DFT results

SmAlO3 perovskite
functional: RPBE
formation enthalpy: -3.04 eV/atom
observed: formation enthalpy -1790 kJ/mol (perovskite, 298 K)

B2 TiRu (space group Pm-3m)
functional: optB86b-vdW
formation enthalpy: -0.76 eV/atom
observed: formation enthalpy -154 kJ/mol (by calorimetry)